Computed values

Calculations on Cr5Si3 (No. 140) with PET-OMat (a learned potential that was trained on PBE), at its own relaxed structure and not DFT's yield a heat of formation of -0.3 eV/atom. Experimentally, Cr5Si3 (I4/mcm) has a formation enthalpy of -280 kJ/mol (298 K).
With G0W0@r2SCAN, plus r2SCAN's shift by spin-orbit coupling, we obtain for Ba2GaSe4 (No. 14) (on the r2SCAN+rVV10 structure) a calculated Eg (direct) of 2.51 eV. Experimentally, it has a band gap of 1.63 eV (UV/vis/NIR diffuse reflectance).
Calculations on As2O5 (No. 19) with vdW-DF-cx yield a heat of formation of -1.2 eV/atom. In the lab, it shows a formation enthalpy of -914.6 kJ/mol (298 K).
Calculations on hexagonal La2O3 with revPBE+D3 yield an incompressibility of 117 GPa. As measured, La2O3 (P-3m1) has a bulk modulus of 102 GPa (powder, high-pressure X-ray diffraction).
With HSE06 with spin-orbit coupling, we obtain for Ba3InS4Cl (I4/mcm) (on the r2SCAN+rVV10 structure) a calculated Eg (direct) of 3.97 eV.
With r2SCAN0, we obtain for Ta2AlC MAX phase (remark: the same as without the splitting, since it is a metal in r²SCAN0) a highest zone-center phonon frequency with LO-TO splitting of 695 cm^-1.
With r2SCAN+D3, we obtain for Cs2SnP2Se6 (No. 14) a cell volume per atom of 33 Å³/atom. In the lab, it shows a volume of 32.97 Å³/atom (293 K, diffraction).
With PBEsol, at 300 K with vibrations, on the crystal relaxed again in that, we obtain for GdFeO3 perovskite a cell volume per atom of 11 Å³/atom. In the lab, it shows a volume of 11.50 Å³/atom (diffraction).
Calculations on Ba3Cr2O8 (No. 166) with r2SCAN+D4 yield a heat of formation of -2.8 eV/atom.
With HSE06+D3, we obtain for BiCu3S3 (P212121) an a-axis length of 6.406 Å, a unit-cell parameter b of 7.436 Å and a unit-cell edge length c of 10.409 Å. Measurements on BiCu3S3 (P212121) find a = 6.706 Å (300 K, powder XRD, on the paper's own axes).
With r2SCAN0, we obtain for CsDyZnTe3 (No. 63) (on the r2SCAN+rVV10 structure) (remark: 4f levels left out) a calculated Eg (direct) of 2.99 eV. Measurements on CsDyZnTe3 (Cmcm) find a band gap of 2.12 eV (orthorhombic, approximate).
Calculations on rock salt NiO (on the r2SCAN+D3 structure) with HSE (remark: on the structure from r²SCAN+D3, of the electrons alone, at long wavelengths) yield a real part of the refractive index of 2.26 and a birefringence magnitude of 0.000. When it is measured, the refractive index is 2.37 (at 671 nm) and the size of the birefringence is 0.003 (at 590 nm, thin layer, single antiferromagnetic domain below Néel temperature, optic axis [111], approximate).
Calculations on InVO4 (No. 63) with LAK yield a cell volume per atom of 14 Å³/atom. Experimentally, it has a volume of 13.53 Å³/atom (diffraction).
With r2SCANh, we obtain for ZnAl2O4 spinel (Fd-3m) an isotropic shear modulus of 113 GPa, an isotropic Young's modulus of 288 GPa, an isotropic transverse contraction ratio of 0.280, a C11 of 313 GPa, a C12 of 171 GPa and a C13 of 171 GPa. Experiment gives it a shear modulus of 95.1 GPa (gahnite, Voigt-Reuss-Hill average, Brillouin scattering), a Young's modulus of 242 GPa (spinel, ceramic, fully dense), a C11 of 295 GPa (spinel, single crystal, 298 K, Brillouin scattering) and a C12 of 163 GPa (spinel, single crystal, 298 K, Brillouin scattering).
With r2SCAN-L, we obtain for Ag2Nb(S2)(P2S6) (No. 62) a cell volume per atom of 22 Å³/atom. Experiment gives it a volume of 20.92 Å³/atom (diffraction).
With r2SCAN0, we obtain for CsGdCdSe3 (No. 63) a heat of formation of -1.7 eV/atom.